Calculated properties

We ran rev-vdW-DF2 on alpha-GeSe and found that its volume is 23.6 Å³ per atom. As measured, GeSe (Pnma) has a volume of 22.57 Å³/atom (diffraction).